Computed values

formula, symmetry, case, measured, method, remark, result
ordered Hg0.5Zn0.5Se, Cm, -, -, hybrid DFT (HSE06), -, shortest distance from Se to its first shell of neighbours 2.460 Å; longest distance from Se to its first shell of neighbours 2.648 Å
Ga5Al3Se5S3, P3m1, at 3 GPa, -, DFT (LDA), -, hole mass (harmonic mean over directions) 0.347 m_e
Mo6SnGe, P4/mmm, -, -, PET-MAD-S 1.6 (machine-learned potential), -, elastic constant C44 79.83 GPa; Poisson's ratio (Hill average) 0.353; longitudinal speed of sound in a polycrystal 5.319 km/s; transverse speed of sound in a polycrystal 2.536 km/s; elastic Debye temperature 337.6 K
V4C2SnGe, P-6m2, -, -, MACE-MPA-0 (machine-learned potential), -, elastic constant C44 76.02 GPa; Poisson's ratio (Hill average) 0.279; longitudinal speed of sound in a polycrystal 6.321 km/s; transverse speed of sound in a polycrystal 3.503 km/s; elastic Debye temperature 497.4 K
A15 Mo3Ge, -, at 6 GPa, "Mo3Ge (A15, Pm-3n) at ambient pressure: band gap 0 eV (a metal, no gap)", DFT (r2SCAN), -, calculated band gap 0.00 eV
Au2CdGeTe4, Amm2, -, -, MACE-MPA-0 (machine-learned potential), -, lowest optical phonon at the zone centre (negative if imaginary) 12.08 cm⁻¹
Sr2LiAuIn4, Amm2, -, -, WC, -, density of states within about 0.2 eV of the Fermi level 0.415 states/eV per atom
Pd3Fe7, C2/m, no spin, -, hybrid DFT (HSE06), -, calculated band gap 0.00 eV
ScPtAuCu, Pmmm, on the lattice of ScPtNiCu, -, DFT (PBEsol), -, mean distance to the nearest neighbour 2.651 Å; mean distance from the Au site to its 12 nearest neighbours 2.689 Å
Y3RhPd2Ga3, P-62m, -, -, PET-OMAD-S (machine-learned potential), -, elastic constant C44 45.94 GPa; Poisson's ratio (Hill average) 0.349; longitudinal speed of sound in a polycrystal 4.299 km/s; transverse speed of sound in a polycrystal 2.072 km/s; elastic Debye temperature 260.6 K
copper zinc germanium sulfide, Ama2, -0.75% biaxial strain in the (100) plane, "unstrained Cu2ZnGeS4 (Pmn21): band gap 2.02 eV (300 K, polarized absorption)", DFT (r2SCAN), -, calculated band gap 0.00 eV
C10H8N2S2, P21/c, at 1 GPa, -, GW (G0W0 from r2SCAN), -, calculated smallest direct gap 4.934 eV
Tl2CdSiS4, I-42m, on the lattice of Tl2CdGeS4, -, DFT (r2SCAN), -, bulk modulus 31 GPa
ordered Ge0.75Sn0.25C, Pm, -, -, DFT (PBEsol), -, energy of formation 0.84 eV per atom
Sc2NiGa, P4/mmm, -, -, DFT (r2SCAN), -, volume 17.2 Å³ per atom
C40 titanium disilicide, P6222, -2% biaxial strain in the (10-10) plane, -, PET-MAD-S 1.6 (machine-learned potential), -, "energy relative to the unstrained cell 12.66 meV/atom; mean in-plane stress, positive in tension -7.733 GPa"
Zr3Ru3Si2Ge, P-62m, P-62m order with 42% unlike pairs, -, hybrid DFT (HSE06), -, density of states within about 0.4 eV of the Fermi level 0.350 states/eV per atom
Ti7AlN2, Fm-3m, -, -, MACE-MPA-0 (machine-learned potential), -, lowest optical phonon at the zone centre (negative if imaginary) 99.83 cm⁻¹
GdMnRuGe2, I-4m2, +2% biaxial strain in the (001) plane, -, DFT (PBEsol), -, net moment 0.88 μB per atom
scandium nitride, P42/mnm, on the lattice of GaN, "unstrained ScN (rock-salt, Fm-3m): smallest direct gap 2.1 eV", HSEsol, -, calculated smallest direct gap 2.713 eV; hole mass (harmonic mean over directions) 1.372 m_e
Pt7Ni5, Pmm2, +1% biaxial strain in the (010) plane, -, DFT (PBEsol), -, "density of states within about 0.4 eV of the Fermi level 1.448 states/eV per atom; spin polarisation near the Fermi level -40.53 %; largest spin moment on one atom 0.802 μB; energy relative to the unstrained cell 3.006 meV/atom; mean in-plane stress, positive in tension 3.788 GPa"
YSc2InN4, Pmmm, -, -, AM05, -, calculated smallest direct gap 0.696 eV
Ag2CdGeS3Se, Cm, -, -, hybrid DFT (HSE06), -, density 4.972 g/cm³; mean distance to the nearest neighbour 2.373 Å; lattice constant a 8.098 Å; lattice constant b 7.987 Å; lattice constant c 7.170 Å; β of the conventional cell 124.0 °
HgMgTe2, R3m, -, -, HSE06@PBE, -, calculated smallest direct gap 0.948 eV
Zr3O, P-31c, -, Zr3O (R-3c): volume 17.83 Å³/atom (diffraction), SevenNet-l3i5 (machine-learned potential), -, volume 18.1 Å³ per atom
LiGaGeO4, I-4, -, -, hybrid DFT (HSE06), doubtful: it includes the strain energy of another functional's geometry, energy of formation -1.96 eV per atom
RuCo2Ni2Si10, R3m, +2.4% uniaxial strain along [0001], -, AM05, -, density of states within about 0.4 eV of the Fermi level 0.266 states/eV per atom
YAgCuCd, F-43m, -, -, WC, -, energy of formation -0.26 eV per atom
CuNi7Sn8, P-3m1, -, -, SevenNet-0 (machine-learned potential), -, elastic constant C44 36.49 GPa; Poisson's ratio (Hill average) 0.386; longitudinal speed of sound in a polycrystal 4.043 km/s; transverse speed of sound in a polycrystal 1.740 km/s; elastic Debye temperature 224.8 K
InFeRh4Al2, P4/mmm, -, -, DFT (LDA), not the ground state, density of states within about 0.2 eV of the Fermi level 0.654 states/eV per atom; spin polarisation near the Fermi level -64.27 %; largest spin moment on one atom 3.078 μB
KTlZn2P2, P-3m1, -, -, DFT (PBEsol), -, energy of formation -0.24 eV per atom
WPt4, I4/m, -1.2% biaxial strain in the (110) plane, -, DFT (r2SCAN), -, "density of states within about 0.2 eV of the Fermi level 0.782 states/eV per atom; energy relative to the unstrained cell 5.591 meV/atom; mean in-plane stress, positive in tension -5.071 GPa"